Computed values

At the rMS-RPBEl level, tetragonal Rb2KIrCl6 in I4/m, no. 87 shows an average volume per atom of 32.5 Å^3/atom. According to r2SCAN, Hf2PbN in P63/mmc has an average volume per atom of 17.2 Å^3/atom. At the vdW-DF-cx level, rhombohedral RbLi2SbBr6 in R-3, no. 148 (+1.6% biaxial strain in the (0001) plane) shows an average volume per atom of 32.9 Å^3/atom. When unstrained VS (Pnma) is measured, the volume is 14.11 Å³/atom (diffraction). At the HSE06 level, MnP-type VS (-1% biaxial strain in the (001) plane) shows an average volume per atom of 13.1 Å^3/atom. At the HSE06 level, rhombohedral ordered Ga0.8Al0.2N in R3m, no. 160 shows an average volume per atom of 11.2 Å^3/atom. At the PET-MAD-S 1.6 (machine-learned potential) level, rhombohedral InGa6P5As2 in R3m, no. 160 shows an average volume per atom of 21.7 Å^3/atom. When Li3Tl (Fm-3m) at ambient pressure is measured, the volume is 18.55 Å³/atom (diffraction). At the PBEsol level, cubic Li3Tl in Fm-3m, no. 225 (at 4.5 GPa) shows an average volume per atom of 15.6 Å^3/atom. At the r2SCAN+rVV10 level, tetragonal Cu2HgSnTe4 in I-42m, no. 121 shows an average volume per atom of 29.7 Å^3/atom. At the HSE06 level, trigonal Zn2Hg2SeTe3 in P3m1, no. 156 shows an average volume per atom of 30.7 Å^3/atom. According to MACE-MPA-0 (machine-learned potential), rhombohedral FeInF6 in R-3, no. 148 (remark: not the ground state) has an average volume per atom of 15.6 Å^3/atom. According to HSE06, orthorhombic Mg2CdZnS4 in Amm2, no. 38 has an average volume per atom of 22.7 Å^3/atom. According to PBEsol, monoclinic Sc3BiAs4O16 in P2, no. 3 has an average volume per atom of 11.2 Å^3/atom. According to r2SCAN, tetragonal TaAsP in P4/nmm, no. 129 has an average volume per atom of 16.2 Å^3/atom. At the rVV10 level, 2H-SnS2 shows an average volume per atom of 23.6 Å^3/atom. According to r2SCAN, rhombohedral KClF2 in R-3m, no. 166 has an average volume per atom of 22.8 Å^3/atom. At the PET-MAD-S 1.6 (machine-learned potential) level, GaInSe2 in R3m shows an average volume per atom of 25.4 Å^3/atom. In experiments on GeO2 (P42/mnm), the volume is 9.22 Å³/atom (diffraction). According to LDA, ideal β-cristobalite GeO2 in Fd-3m, no. 227 has an average volume per atom of 19.9 Å^3/atom. At the r2SCAN+SOC level, hexagonal ZrAgIn in P63/mmc, no. 194 shows an average volume per atom of 20.4 Å^3/atom. According to HSE06, rhombohedral Au2In2PbSb in R3m, no. 160 has an average volume per atom of 25.7 Å^3/atom. At the LDA level, TaMoS3Te in P3m1 shows an average volume per atom of 19.0 Å^3/atom. According to PET-OMat-S (machine-learned potential), Y2ZrP3 in I4/mmm (+0.5% biaxial strain in the (001) plane) has an average volume per atom of 21.3 Å^3/atom. At the BLYP level, rhombohedral PbSn4Te5 in R-3m, no. 166 shows an average volume per atom of 36.4 Å^3/atom. According to LDA, SnPbC3Si3 in Pm has an average volume per atom of 15.1 Å^3/atom. At the PBEsol level, rhombohedral Sr4Te3 in R-3m, no. 166 (+2% uniaxial strain along [11-20]) shows an average volume per atom of 39.9 Å^3/atom.